Calculated properties

formula, space group, case, method, remark, result, observed
rhombohedral NaNbO₃, R3c, -, DFT (PBEsol), -, lattice constant a 5.489 Å; lattice constant c 13.72 Å; density 4.563 g/cm³; mean distance to the nearest neighbour 1.995 Å, "a = 5.481, c = 13.685 Å (12 K, neutron powder diffraction); NaNbO3 (lueshite, Pbcm): density 4.44 g/cm³"
Mg3Zn2Cd3S8, Pm, -, r2SCAN meta-GGA, -, lattice constant a 6.973 Å; lattice constant b 4.009 Å; lattice constant c 13.05 Å; density 3.628 g/cm³; mean distance to the nearest neighbour 2.410 Å; β of the conventional cell 90.10 °, -
Co₅O₈, F-43m, -, DFT (PBEsol), -, lattice constant a 7.958 Å; density 5.570 g/cm³; mean distance to the nearest neighbour 1.864 Å, -
Zn₈Se₇Te, R3m, -0.75% uniaxial strain along [0001], DFT (PBEsol), -, lattice constant a 4.034 Å; lattice constant c 78.28 Å; density 5.434 g/cm³; mean distance to the nearest neighbour 2.442 Å; shortest distance from Se to its first shell of neighbours 2.419 Å; longest distance from Se to its first shell of neighbours 2.456 Å, -
IrCo, P6₃/mmc, +3.6% biaxial strain in the (0001) plane, DFT (PBE), not the ground state, lattice constant a 2.764 Å; lattice constant c 8.243 Å; density 15.30 g/cm³; mean distance to the nearest neighbour 2.606 Å; shortest distance from Ir to its first shell of neighbours 2.606 Å; longest distance from Ir to its first shell of neighbours 2.764 Å, -
PtPdSe₂S₂, P2₁, +3% uniaxial strain along [100], rev-vdW-DF2, -, lattice constant a 5.797 Å; lattice constant c 5.736 Å; density 6.898 g/cm³; mean distance to the nearest neighbour 2.313 Å; shortest distance from Pd to its first shell of neighbours 2.350 Å; longest distance from Pd to its first shell of neighbours 2.503 Å, -
Ba₂SrCaTi₄O₁₂, I4/mmm, +1% biaxial strain in the (110) plane, DFT-LDA, -, lattice constant a 5.501 Å; lattice constant c 15.67 Å; density 5.505 g/cm³; mean distance to the nearest neighbour 2.093 Å; shortest distance from Ti to its first shell of neighbours 1.908 Å; longest distance from Ti to its first shell of neighbours 2.009 Å, -
galena (PbS), -, -, DFT (PBE), -, lattice constant a 5.999 Å; density 7.360 g/cm³; mean distance to the nearest neighbour 3.000 Å; shortest distance from S to its first shell of neighbours 3.000 Å; longest distance from S to its first shell of neighbours 3.000 Å, "a = 5.936 Å (galena), density 7.6 g/cm³ (galena)"